r2SCAN+U run on tetragonal BaCu₂O₂ (I4₁/amd) finished: mean atomic volume = 16.4 Å³ per atom [expt.: volume = 16.48 Å³/atom (diffraction)]